Simulation summary

compound	space group	case	method	remark	result	experimental value
ordered GeS0.5Se0.5	P21/m, no. 11	freestanding sheet, N = 3 layers	rev-vdW-DF2	-	EA 3.8 eV	-
WSeTe	-	neutral Se-on-Te antisite in a sheet, 36-atom cell	HSE06	doubtful	ionization energy 5.2 eV	-
ordered Sr0.25Ca0.75Pb3	Im-3m, no. 229	neutral interstitial N atom, 32 atoms per supercell	PBE+D3(BJ)	doubtful	electronic density of states near the Fermi level (within about 0.4 eV) 0.604 states/eV per atom	-
Hf2Zr2Nb2C3N3	Pm, no. 6	-	PBEsol	-	electronic density of states near the Fermi level (within about 0.4 eV) 0.268 states/eV per atom; ΔH_mix relative to Hf4Nb2C3N3 (Pm) and Zr4Nb2C3N3 (Pm) 3.223 meV/atom	-
ordered AlAs0.5Sb0.5	R3m, no. 160	(11-20) surface, 6.3 Å thick	PBE0@PBE	-	calculated minimum direct band gap 1.323 eV	-
hexagonal tungsten disilicide	-	(0001) surface, 13.3 Å thick	r2SCAN	-	work function φ 4.2 eV	WSi2 (I4/mmm): work function 4.62 eV
La2CoNi	R3m	(11-20) surface, 4.0 Å film	PBEsol	doubtful: the cell's symmetry or starting geometry may have kept it from a lower structure	work function φ 2.3 eV	-
C40 tantalum disilicide	P6422, no. 181	(0001) surface, 10.9 Å thick	PBEsol	-	electronic density of states near the Fermi level (within about 0.2 eV) 0.708 states/eV per atom	-
NiCu5	C2/m, no. 12	-	r2SCAN	-	electronic density of states near the Fermi level (within about 0.2 eV) 0.422 states/eV per atom	-
rutile (titania)	-	(100) surface, 6.9 Å thick	PBEsol	-	EA 5.7 eV	TiO2 (rutile, P42/mnm): electron affinity 4 eV (single crystal, vacuum-reduced n-type, derived using Au work function 4.9 eV, Au Schottky barrier height)
InTe	P-6m2	-	PBE+D3(BJ)	-	calculated minimum direct band gap 0.235 eV	InTe (tetragonal TlSe-type, I4/mcm): band gap 0.4 eV (77 K, scanning tunnelling spectroscopy)
zinc tin nitride	P-6m2, no. 187	neutral interstitial H atom, 32-atom simulation cell, with respect to the elemental phases	PBEsol	-	formation energy E_f -0.5 eV	-